[DD-r²SCANH] NiSnF6 (R-3), -1% uniaxial strain along [0001]: maximum site-projected spin moment = 1.860 Bohr magnetons
[r²SCAN] scandium vanadate (ScVO4) (Cmcm) (remark: without LO-TO splitting): maximum zone-center phonon frequency (no LO-TO splitting) = 939 cm⁻¹; vs measured: ScVO4 (I41/a): highest zone-centre phonon 826.1 cm⁻¹ (powder, Raman)